Simulation summary

MoTiN in I-4m2, (100) surface, 8.4 Å film
functional: DFT (PBEsol)
WF: 3.80 eV

In3GaSb4 in R3m, neutral In vacancy (site 1 of 3), 32-atom cell
functional: r2SCAN meta-GGA
mean radial shift ⟨Δr⟩ of the defect's first neighbours (negative if inward): -0.328 Å
largest host-atom relaxation distance: 0.385 Å

WMoTe3Se, sheet
functional: LAK
remark: doubtful
valence band maximum below the vacuum level: 5.01 eV

Na3Bi in Fm-3m, (110) surface, 16.1 Å film
functional: r2SCAN meta-GGA
electron affinity (EA): 3.20 eV

Ti3Zr2HfN6 in Cm, sulfur on the nitrogen site (S_{N}) (next to 1 Hf, 3 Ti and 2 Zr), 16.7% S
functional: r2SCAN meta-GGA
lattice parameter along the a axis: 14.31 Å
length of lattice vector b: 3.176 Å
lattice constant c: 6.433 Å
mean distance between the dopant and its 6 nearest neighbours: 2.483 Å
relative variation of the volume per atom: 9.668 %

SnGeSb4Te8 in C2/m, sheet, 1 layer
functional: DFT-LDA
valence band maximum below the vacuum level: 4.78 eV

Si2GeN4 in P21/m, (010) surface, 7.5 Å film
functional: HSE06 hybrid DFT
valence band maximum below the vacuum level: 6.65 eV

ordered Mg0.5Zn0.5Rh2O4 in F-43m
functional: DFT (PBE)
remark: doubtful
static relative permittivity: 11.9

Cd3SSe2 in P-3m1
functional: DFT (PBEsol)
remark: doubtful
average DOS within approximately ±0.2 eV of the Fermi level: 0.156 states/eV per atom

Zr3Te2S in R32, (10-10) surface, 7.4 Å film
functional: DFT (PBEsol)
WF: 3.76 eV

ReNa2Br6, two-dimensional (2D) nanosheet
functional: MACE-MPA-0 (machine-learned potential)
enthalpy of formation: -1.04 eV per atom

AlGa2SbAs2 in Imm2, (100) surface, 6.2 Å film
functional: DFT (PBEsol)
mean nearest-neighbor separation: 2.501 Å
film thickness (nucleus to nucleus): 4.871 Å
closest atom–atom distance: 2.456 Å

diamond cubic Si in Fd-3m, (111) surface, 12.6 Å film, hydrogen-capped
functional: DFT-LDA
electron affinity (EA): 3.99 eV

NiCoAs2 in P-3m1, (11-20) surface, 7.2 Å film
functional: DFT (PBEsol)
remark: doubtful: it includes the strain energy of another functional's geometry
surface energy: 1.39 J/m^2

WZ InAs, (10-10) surface, 3.8 Å film
functional: DFT-LDA
calculated band gap: 1.23 eV
experiment: InAs (wurtzite, P63mc): band gap 0.48 eV (nanostructure, 10 K, polarized photocurrent spectroscopy)

ZnCd2S2Se in Imm2
functional: DFT (PBEsol)
lattice parameter along the a axis: 4.069 Å
length of lattice vector b: 12.16 Å
lattice constant c: 5.795 Å
ρ: 5.019 g/cm^3
mean nearest-neighbor separation: 2.410 Å
closest atom–atom distance: 2.318 Å

1T-NbSe2, bismuth on the niobium site (Bi_{Nb}), 25% Bi
functional: GFN1-xTB (tight binding)
remark: doubtful: it relaxed to a cell whose proportions differ from the given one's by over 8%
average DOS within approximately ±0.4 eV of the Fermi level: 1.191 states/eV per atom

Au4Al in R-3m, In substituting for Al, 1 in 7
functional: DFT (PBEsol)
substitution energy E_sub: 1.03 eV

Hf3Se5S, two-dimensional (2D) nanosheet
functional: revPBE
calculated band gap: 0.69 eV

CaSi, (001) film, about 8 Å thick
functional: DFT (PBEsol)
average DOS within approximately ±0.2 eV of the Fermi level: 0.484 states/eV per atom

β-NbNO, (010) surface, 7.5 Å film
functional: HSE06@PBE
electron affinity (EA): 1.91 eV

SnTiSe4 in P3m1, arsenic on the selenium site (As_{Se}) (site 3 of 4), 1 in 16
functional: r²SCAN+D3(BJ)
remark: doubtful
substitution energy E_sub: 1.72 eV

ZnCaF4 in Cmmm
functional: GLLB-SC
calculated band gap: 8.97 eV

NaLaZr2O6 in Imm2, neutral La vacancy, 40-atom cell
functional: r2SCAN meta-GGA
mean radial shift ⟨Δr⟩ of the defect's first neighbours (negative if inward): 0.452 Å
largest host-atom relaxation distance: 0.492 Å

wurtzite AlP, (10-10) surface, 16.7 Å film
functional: AM05
surface energy: 0.84 J/m^2

Cs3CdPb2F9 in P-3m1
functional: r2SCAN meta-GGA
hole effective mass (harmonic mean over directions): 1.202 m₀
formation energy referenced to the Pm-3m phases of CsPbF3 and CsCdF3: -3.052 meV atom⁻¹

BiSb3Te6 in Pm, two-dimensional (2D) nanosheet, 2 layers
functional: PBEsol+D3
valence band maximum below the vacuum level: 4.84 eV

AlAu in P21/m, (100) surface, 12.8 Å film
functional: PBE+D3(BJ)
average DOS within approximately ±0.2 eV of the Fermi level: 0.270 states/eV per atom

wurtzite InSb, (10-10) surface, 8.1 Å film
functional: PET-MAD-S 1.6 (machine-learned potential)
surface energy: 0.39 J/m^2

Si2CGe in P3m1
functional: MACE-MPA-0 (machine-learned potential)
remark: doubtful: it relaxed to a cell whose proportions differ from the given one's by over 8%
cell volume per atom: 14.7 Å³ per atom

CrB-type NiB, (001) surface, 8.9 Å film
functional: DFT (PBE)
WF: 5.15 eV

Cd4BeSe2Te3 in Cm, (010) surface, 6.5 Å film
functional: DFT (PBEsol)
electron affinity (EA): 3.84 eV